Calculated properties

Crystal & Symmetry & Case & Theory & Remark & Result & observed \\
\hline
Mo1 N6 Ta5 & P3̄1m & neutral Mo_{Ta} (site 2 of 3), simulation box of 36 atoms & PBE & - & density of states within about 0.4 eV of the Fermi level 0.339 states/eV per atom & - \\
rock-salt NaCl & Fm-3m & (110) surface, 16.1 Å film & PBE & - & ionization potential 6.28 eV & NaCl (Fm-3m): ionisation energy = 9 eV \\
Br1 H3 Li4 O3 & P2₁/m & - & PBEsol & - & volume 11.8 Å³/atom & volume = 12.19 Å³/atom (diffraction) \\
Ag1 Al1 Cu1 & I4mm & (100)-oriented surface, 4.7 Å thick & r2SCAN & - & work function 4.25 eV & - \\
C1 Hf2 O1 & R3̄m & (101̄0)-oriented surface, 3.7 Å thick & PBEsol & - & work function 3.77 eV & - \\
Br9 Cs3 Pb2 Sn1 & P3̄m1 & - & MACE-MPA-0 (machine-learned potential) & - & highest zone-centre vibration of the computed cell 179.3 cm⁻¹ & - \\
A-type Y2O3 & P-3m1 & (11-20) surface, 7.3 Å film & revTPSS & doubtful: it includes the strain energy of another functional's geometry & surface energy 1.49 J/m2 & Y2O3 (cubic, Ia-3): mean surface energy = 1.66 J/m² (surface enthalpy) \\
Ag3 I4 Na1 & P4̄3m & - & PBE & - & calculated band gap 1.81 eV & - \\
Bi1 Sb1 Se3 & C2/m & 2D sheet, 2 ML & LDA & - & electron affinity 5.22 eV & - \\
HfCl4 & P2/c & - & PET-OMat-S+D3(BJ) (machine-learned potential) & - & bulk modulus 11 GPa & - \\
Bi2 S1 Te2 & R3̄m & 2D sheet, 3 ML & HSE06@PBE & - & calculated smallest direct gap 0.696 eV & bulk Bi2 S1 Te2 (R-3m): band gap = 0.22 eV (polycrystal, from the Seebeck coefficient against temperature) \\
Al2 Ga1 In1 O6 & R3 & - & HSE06@PBE & - & calculated band gap 4.81 eV & - \\
Cd & I4/mmm & (100)-oriented surface, 13.4 Å thick & r2SCAN & - & mean distance to the nearest neighbour 2.917 Å; distance between the film's outermost nuclei 11.57 Å; shortest distance between two atoms 2.917 Å & - \\
K1 Sb1 & P2₁/c & (010)-oriented surface, 7.1 Å thick & PBE+D3 & - & calculated band gap 0.21 eV & bulk K1 Sb1 (P21/c): band gap = 0.9 eV \\
Hf1 N2 Ti1 Zr2 & Amm2 & B_{N} (next to 2 Hf, 2 Ti and 2 Zr), 1-in-8 replacement & PBEsol & - & lattice constant a 3.234 Å; lattice constant b 7.658 Å; lattice constant c 7.221 Å; mean distance from the doped site to its 6 nearest neighbours 2.290 Å; change in volume per atom 1.800 % & - \\
Br1 F1 Na2 & R3̄m & neutral V_{Na}, vs. pure elements, 52 atoms/cell & PET-OMat-S (machine-learned potential) & - & formation energy 2.32 eV & - \\